Computed values

PBEsol gives a two-dimensional (2D) nanosheet of MoReS4 (+3% in-plane biaxial strain) an average DOS within approximately ±0.2 eV of the Fermi level of 0.581 states/eV per atom, an E(ε) − E(0) of 15.33 meV atom⁻¹ and an average in-plane stress (tensile positive) of 2.516 N/m.
PBEsol predicts that tetragonal LuFeNS [P4/mmm] (remark: not the ground state) has an average DOS within approximately ±0.2 eV of the Fermi level of 0.908 states/eV per atom, a mean carrier speed at the Fermi energy of 2.791 10⁵ m/s, a spin polarization P close to the Fermi level of -66.84 %, a modulus of rigidity (Hill average) of 76.09 GPa, a VRH Young's modulus of 191.2 GPa and a C11 of 304.0 GPa.
r²SCAN gives trigonal Mn2Fe3Zn4 [P-3m1] (under 12 GPa) an average DOS within approximately ±0.2 eV of the Fermi level of 0.378 states/eV per atom, a spin polarization P close to the Fermi level of -30.88 % and a largest atomic spin magnetic moment of 3.270 μB.
optB86b-vdW predicts that tetragonal Ti5WCo4 [P4/mmm] (under 4 GPa) has an average DOS within approximately ±0.2 eV of the Fermi level of 1.048 states/eV per atom.
optB88-vdW predicts that cubic cobalt mononitride (CoN) [F-43m] has an average DOS within approximately ±0.2 eV of the Fermi level of 0.741 states/eV per atom and a mean carrier speed at the Fermi energy of 4.923 10⁵ m/s.
LDA gives trigonal SnV2S5Te [P3m1] (+0.5% biaxial strain parallel to (0001)) an average DOS within approximately ±0.2 eV of the Fermi level of 0.642 states/eV per atom, a spin polarization P close to the Fermi level of -31.50 % and a largest atomic spin magnetic moment of 0.501 μB.
LDA gives monoclinic Ti2Se3 [P2_1/m] an average DOS within approximately ±0.2 eV of the Fermi level of 0.579 states/eV per atom.
PBEsol predicts that cubic vanadium disilicide (VSi2) [Fm-3m] has an average DOS within approximately ±0.2 eV of the Fermi level of 1.162 states/eV per atom, a mean carrier speed at the Fermi energy of 3.262 10⁵ m/s, a spin polarization P close to the Fermi level of 14.22 %, a largest atomic spin magnetic moment of 1.144 μB and a relative total energy (P6422 phase taken as zero) of 781.8 meV atom⁻¹.
HSE06+D3(BJ) predicts that trigonal Nb2MoS2Se4 [P3m1] has an average DOS within approximately ±0.2 eV of the Fermi level of 0.381 states/eV per atom.
HSE06 gives orthorhombic HfCuGa2 [Cmcm] an average DOS within approximately ±0.2 eV of the Fermi level of 0.358 states/eV per atom.
BEEF-vdW predicts that trigonal WPtS3Te [P3m1] has an average DOS within approximately ±0.2 eV of the Fermi level of 0.424 states/eV per atom.
PBEsol predicts that NaCl-type gallium telluride (under 2 GPa) has an average DOS within approximately ±0.2 eV of the Fermi level of 0.371 states/eV per atom and a mean carrier speed at the Fermi energy of 12.19 10⁵ m/s.
r²SCAN predicts that Ir3Co4Rh [P4mm] has an average DOS within approximately ±0.2 eV of the Fermi level of 1.049 states/eV per atom, a spin polarization P close to the Fermi level of -35.46 % and a largest atomic spin magnetic moment of 2.034 μB.
rVV10 gives hexagonal VPd3 [P6_3/mmc] an average DOS within approximately ±0.2 eV of the Fermi level of 0.819 states/eV per atom, a spin polarization P close to the Fermi level of 61.63 %, a modulus of rigidity (Hill average) of 62.20 GPa, a VRH Young's modulus of 167.2 GPa, a C11 of 282.8 GPa and a C12 of 131.4 GPa. Experiment gives VPd3 (I4/mmm) a shear modulus of 75.5 GPa (ultrasonic sound velocities at 10 MHz).
HSE06 gives TiO [P-62m] an average DOS within approximately ±0.2 eV of the Fermi level of 0.060 states/eV per atom.
PBEsol predicts that C16 Al2Cu (-2.25% [100] uniaxial strain, lateral dimensions fixed) has an average DOS within approximately ±0.2 eV of the Fermi level of 0.339 states/eV per atom, an E(ε) − E(0) of 4.504 meV atom⁻¹ and a uniaxial stress (tension positive) of -4.346 GPa.